Computed values

With optB86b-vdW, we obtain for tetragonal Al3Zn2Sn [P4/mmm] a calculated electronic band gap of 0.00 eV.
Calculations on wurtzite CdSe [P6_3mc] (biaxially strained by -1% in the (0001) plane) with DFT-PBEsol (remark: without LO-TO splitting) yield a highest-frequency Γ mode without LO–TO splitting of 188 cm^-1.
Calculations on rhombohedral Ti3N4 [R-3m] with AM05 yield an average volume per atom of 9.8 Å3/atom.
With DFT (r2SCAN), we obtain for tetragonal Sc3RuAg2 [P4/mmm] (cell parameters taken from Sc3RuPt2) an ab-plane electron-phonon resistivity at 300 K of 13.01 μΩ-cm, an e-ph resistivity at 300 K (I ∥ c) of 9.439 μΩ-cm, an electron-phonon interaction constant lambda of 0.259 and an electron mean free path (EMFP) at 300 K of 8.914 nm.
Calculations on monoclinic TaOsRh2 [C2/m] with LDA (VWN) yield a mean density of states in a window of roughly ±0.4 eV centred on EF of 0.704 states/eV per atom.
Calculations on Ba2In2AgAuSe2Te4 [Amm2] with PET-OMAD-S (machine-learned potential) (remark: without LO-TO splitting) yield a highest-frequency Γ mode without LO–TO splitting of 169 cm^-1.
With SevenNet-l3i5 (machine-learned potential), we obtain for tetragonal BaPdSnSi2 [I4mm] an elastic constant C44 of 19.49 GPa, a ν_VRH of 0.361, an aggregate compressional wave velocity VP of 3.806 km/s, a transverse sound velocity vt of the polycrystalline aggregate of 1.778 km/s and a θD^el of 209.9 K.
With DFT (r2SCAN), we obtain for tetragonal PdNi2Ga [P4/mmm] a mean density of states in a window of roughly ±0.4 eV centred on EF of 0.656 states/eV per atom, a spin polarization near EF of -57.51 %, a highest Γ-point phonon frequency of the simulation cell of 273.4 cm^-1 and a maximum atom-resolved spin moment of 0.470 μ_B.
With DD-RSH-CAM, we obtain for tetragonal PoAlGaS4 [I-4] a calculated electronic band gap of 2.84 eV.
Calculations on trigonal Rb2LiIrBr6 [P-3m1] (biaxially strained by +1.2% in the (11-20) plane) with DFT (r2SCAN) yield a lowest zone-center optical phonon frequency (negative if imaginary) of 24.32 cm^-1, a direction-averaged optical dielectric constant of 3.224 and a mean long-wavelength refractive index of 1.796.
Calculations on orthorhombic Cu2ZnSiS2Se2 [Fmm2] with DFT (r2SCAN) yield a calculated electronic band gap of 1.21 eV.
With hybrid DFT (HSE06), we obtain for tetragonal ordered InP0.25As0.25Sb0.5 [I-4] a calculated lowest direct bandgap of 0.470 eV.
With revTPSS, we obtain for orthorhombic LiAuO2 [Cmcm] an average electron effective mass of 0.82 m0.
Calculations on tetragonal LaOsGe3 [I4mm] with hybrid DFT (HSE06) yield a mean density of states in a window of roughly ±0.2 eV centred on EF of 0.295 states/eV per atom.
Calculations on beta-LiAl [Fd-3m] (+2.25% biaxial strain in the (110) plane) with HSE12 (remark: doubtful: the k-mesh, or the interpolation on it, may be too coarse) yield a mean density of states in a window of roughly ±0.2 eV centred on EF of 0.109 states/eV per atom.
Calculations on tetragonal La2Zn2AsSbO2 [P4mm] (biaxially strained by +1.6% in the (001) plane) with GAM yield an E_strained − E_unstrained of 3.344 meV/atom and a half-trace of the in-plane stress tensor (compression negative) of 1.863 GPa.
With HSEsol, we obtain for AuCu2SbS4 [I-42m] (+2% uniaxial strain along [001], other dimensions held) (remark: doubtful) a calculated lowest direct bandgap of 0.461 eV.
With hybrid DFT (HSE06), we obtain for rhombohedral BaPbTe2 [R3m] a calculated lowest direct bandgap of 1.939 eV.
Calculations on rhombohedral MgIn2SnO6 [R3] (uniaxial [1-100] strain of +1%) with DFT (r2SCAN) yield an a of 5.417 Å, a unit-cell parameter c of 14.26 Å, a volumetric mass density of 6.486 g/cm^3, a mean nearest-neighbour distance of 2.067 Å, a minimum distance from O to its nearest neighbors of 2.041 Å and a maximum distance from O to its first-shell neighbors of 2.287 Å.
With MACE-MPA-0 (machine-learned potential), we obtain for Hf3Fe2Ni [P4/mmm] (+1% uniaxial strain along [100]) a lowest zone-center optical phonon frequency (negative if imaginary) of 56.23 cm^-1.
With vdW-DF3-opt2, we obtain for ZnCdGeSiAs4 [I-4] an average volume per atom of 23.8 Å3/atom.
Calculations on monoclinic K2NaInI4 [P2/m] (uniaxial [010] strain of +1.5%) with PET-OMAD-S (machine-learned potential) yield an average volume per atom of 39.9 Å3/atom.
Calculations on cubic Ba2LuAsO6 [Fm-3m] with DFT (r2SCAN) yield a lowest zone-center optical phonon frequency (negative if imaginary) of 127.2 cm^-1, a directionally averaged lattice thermal conductivity κL at 300 K of 8.750 W/m-K and a directionally averaged lattice thermal conductivity at 300 K without isotope scattering of 8.780 W/m-K.
Calculations on monoclinic Ti2V2CN3 [Pm] with HISS yield a calculated electronic band gap of 0.00 eV.
Calculations on B5N3P2 [Imm2] with hybrid DFT (HSE06) yield a calculated lowest direct bandgap of 0.989 eV.
With DFT (r2SCAN), we obtain for rhombohedral SnB2TiS6 [R-3] (biaxially strained by +0.5% in the (0001) plane) a calculated electronic band gap of 0.39 eV.
With r²SCAN+D3(BJ), we obtain for orthorhombic Cs2NaInBr3Cl3 [Fmm2] (remark: doubtful) a hole eff. mass (directional harmonic avg.) of 1.214 m0.
Calculations on orthorhombic ordered Sr0.5Ca0.5Mn2P2 [Cmmm] with MACE-MPA-0 (machine-learned potential) (remark: doubtful: it relaxed to a cell whose proportions differ from the given one's by over 8%) yield a formation energy of -0.82 eV/atom.
Calculations on inverse Heusler Mn2RuSn with PBEsol+SOC yield a net magnetic moment μ of 1.80 μB per atom.
Calculations on MgTa2O6 [C2/m] with PBEsol+U (remark: doubtful) yield an average electron effective mass of 1.46 m0.
With PET-OMat-S+D3(BJ) (machine-learned potential), we obtain for trigonal ordered In0.5Ga0.5Te [P3m1] (biaxially strained by -1.2% in the (0001) plane) a lowest zone-center optical phonon frequency (negative if imaginary) of 19.69 cm^-1.
Calculations on calcite-type GaBO3 [R-3c] (+1.6% uniaxial strain along [0001]) with DFT-PBEsol yield an a of 4.577 Å, a unit-cell parameter c of 14.40 Å, a volumetric mass density of 4.903 g/cm^3, a mean nearest-neighbour distance of 1.506 Å, a minimum distance from O to its nearest neighbors of 1.383 Å and a maximum distance from O to its first-shell neighbors of 1.383 Å. Measurements on unstrained GaBO3 (R-3c) find a = 4.566, c = 14.176 Å (100 K, diffraction).